GGA-PBEsol predicts that In2O3 (space group C2/m) (at 4 GPa) has a mean atomic volume of 12.0 Å3/atom. Experimentally, In2O3 (R-3c) at ambient pressure has a volume of 12.61 Å³/atom (diffraction).